At the r²SCAN level, γ-ZrH (space group P42/mmc) shows an average volume per atom of 13.1 A^3/atom. Experiment gives ZrH (P42/mmc) a volume of 13.01 Å³/atom (diffraction). According to r²SCAN, orthorhombic Nb2BaO4 (space group Pbcm) has an average volume per atom of 14.3 A^3/atom. According to r²SCAN, tetragonal TiGeO4 (space group I-4m2) has an average volume per atom of 11.0 A^3/atom. According to r2SCAN+rVV10, trigonal Mg5TeSe4 (space group P3m1) has an average volume per atom of 27.4 A^3/atom.